DFT results

WZrCB [R3m, No. 160] was studied in PET-OMat-S (machine-learned potential), where its mean atomic volume equals 12 Å^3/atom.
Within DFT-PBE, cubic SrSnO3 [Pm-3m] is found to have a mean atomic volume of 14 Å^3/atom. As measured, SrSnO3 (Pnma) has a volume of 13.07 Å³/atom (diffraction).
Zn₂Cd₃S₃Se₂ [R3m, No. 160] was studied in Stillinger-Weber (force field), where its mean atomic volume equals 24 Å^3/atom.
Within MACE-MPA-0 (machine-learned potential), VGe₃ [Pm3̄n, No. 223] is found to have a mean atomic volume of 15 Å^3/atom.
ordered ZnS₀.₅Se₀.₅ [P3m1, No. 156] was studied in DFT-r2SCAN, where its mean atomic volume equals 21 Å^3/atom.
SbVSe₄ [P6̄m2, No. 187] (+1% biaxial strain in the (11-20) plane) was studied in PBE+D3(BJ), where its mean atomic volume equals 23 Å^3/atom.
rock-salt VC [Fm3̄m, No. 225] was studied in DFT-PBEsol, where its mean atomic volume equals 9 Å^3/atom. In the lab, it shows a volume of 9.14 Å³/atom (diffraction).
Within DFT-r2SCAN, TiTa5Ir6 [P2/m] (at 12 GPa) is found to have a mean atomic volume of 15 Å^3/atom.
Within DFT (LDA), NaNO2 [Imm2] (-2.4% biaxial strain in the (100) plane) is found to have a mean atomic volume of 12 Å^3/atom. Measurements on unstrained NaNO2 (Imm2) find a volume of 13.92 Å³/atom (diffraction).
TaBiBa₂O₆ [C2/m, No. 12] was studied in DFT-PBEsol, where its mean atomic volume equals 16 Å^3/atom.
Within SevenNet-0 (machine-learned potential), MgGeO₂ [Pmn2₁, No. 31] (remark: doubtful: it relaxed to a cell whose proportions differ from the given one's by over 8%) is found to have a mean atomic volume of 18 Å^3/atom.
ordered ZnS₀.₈Se₀.₂ [R3m, No. 160] was studied in DFT-PBEsol, where its mean atomic volume equals 20 Å^3/atom.
AgPtTa₃W₃ [Pmmm, No. 47] (-0.75% biaxial strain in the (001) plane) was studied in EAM (force field) (remark: doubtful: it relaxed to a cell whose proportions differ from the given one's by over 8%), where its mean atomic volume equals 17 Å^3/atom.
Sc2AlInN4 [Fmmm] was studied in PET-OMat-S (machine-learned potential), where its mean atomic volume equals 11 Å^3/atom.
γ-In₂Se₃ was studied in PET-OMat-S (machine-learned potential), where its mean atomic volume equals 31 Å^3/atom. In the lab, it shows a volume of 28.22 Å³/atom (diffraction).
Bi-IV [Cmce] (-0.5% biaxial strain in the (100) plane) was studied in PET-OMAD-S (machine-learned potential), where its mean atomic volume equals 31 Å^3/atom. Experiment gives unstrained Bi (R-3m) a volume of 35.38 Å³/atom (diffraction).
ordered AlP₀.₅As₀.₅ [R3m, No. 160] (+2.25% biaxial strain in the (11-20) plane) was studied in DFT-PBE, where its mean atomic volume equals 23 Å^3/atom.
InGa₂SbBi₂ [P3m1, No. 156] was studied in DFT-PBEsol, where its mean atomic volume equals 33 Å^3/atom.
ordered Ta₀.₄Nb₀.₆As [R3̄m, No. 166] was studied in DFT (LDA), where its mean atomic volume equals 18 Å^3/atom.
Ir₃NdB₂ [P6/mmm, No. 191] (+2.4% uniaxial strain along [11-20]) was studied in MACE-MPA-0 (machine-learned potential), where its mean atomic volume equals 14 Å^3/atom.
PbGe₄Se₂Te₃ [Cm, No. 8] was studied in PET-MAD-S 1.6 (machine-learned potential), where its mean atomic volume equals 28 Å^3/atom.
Zn3S2Te [I-4m2] was studied in r2SCAN+D3(BJ), where its mean atomic volume equals 22 Å^3/atom.
Within PET-OMat-S (machine-learned potential), ordered Sn₀.₃₇₅Si₀.₆₂₅ [Cm, No. 8] (-1.2% uniaxial strain along [100]) is found to have a mean atomic volume of 25 Å^3/atom.
Sc₂O₃ [R3̄c, No. 167] was studied in MS2, where its mean atomic volume equals 12 Å^3/atom. As measured, Sc2O3 (Ia-3) has a volume of 11.92 Å³/atom (diffraction).